First-principles data

KBaP (F4̄3m, no. 216), +2.4% biaxial strain in (110), no Poisson relaxation by r2SCAN (remark: doubtful) => directional harmonic mean hole mass ⟨1/mh*⟩⁻¹ 1.452 m_0
BaCu₂SiSe₄ (I222, no. 23), under uniaxial strain of -0.8% in the [100] direction by r2SCAN => calculated smallest valence-to-conduction band gap at the same k-point 0.960 eV [measured: unstrained BaCu2SiSe4 (P3221): band gap = 2.62 eV (powder)]